DFT results

[HSE06] chalcopyrite CuGaS2: electron band mass = 0.20 m₀ [measured: electron mass 0.13 m_e (phase-shift-difference)]
[r²SCAN] monoclinic Ni3Ag6InSb (nickel silver indium antimonide) (#8): density of states N(E) averaged over approximately EF ± 0.4 eV = 0.486 states/eV per atom
[PBEsol] CoPt2 (Immm), spins 90° spiral: density of states N(E) averaged over approximately EF ± 0.4 eV = 1.475 states/eV per atom, largest local magnetic moment (spin contribution) = 1.773 μ_B
[PBEsol] Ta2W3Ga (Cmmm), on the lattice of Ta2W3Sn: density of states N(E) averaged over approximately EF ± 0.2 eV = 0.671 states/eV per atom
[SevenNet-0 (machine-learned potential)] cubic intermetallic MgTiFe4 (#216): minimum optical phonon frequency ω_min at the Γ point (imaginary modes negative) = 131.3 1/cm
[r2SCAN+rVV10] V2Sn3SSe9 (P3m1): ρ = 5.592 g/cm3, mean nearest-neighbour (NN) spacing = 2.618 Å, a = 3.691 Å, unit cell dimension c = 30.22 Å, average nearest-neighbor distance at the 6-coordinate V site = 2.558 Å
[rVV10] triclinic C10H12P2O4 (#2): electron band mass = 1.65 m₀
[r2SCAN+rVV10] InB3N4 (Cm): mean atomic volume = 10.1 Å³/atom
[mBEEF] D019 Fe3Ge (P63/mmc), spins parallel: mean atomic volume = 12.0 Å³/atom [measured: Fe3Ge (P63/mmc): volume 12.21 Å³/atom (diffraction)]
[PBEsol] InGa2AlAs4 (I-4): electron band mass = 0.04 m₀
[PET-MAD-S 1.6 (machine-learned potential)] tetragonal intermetallic Pt4Au2InGa (#123): mean atomic volume = 16.3 Å³/atom
[SevenNet-l3i5 (machine-learned potential)] TaV3B4 (Pm): mean atomic volume = 9.7 Å³/atom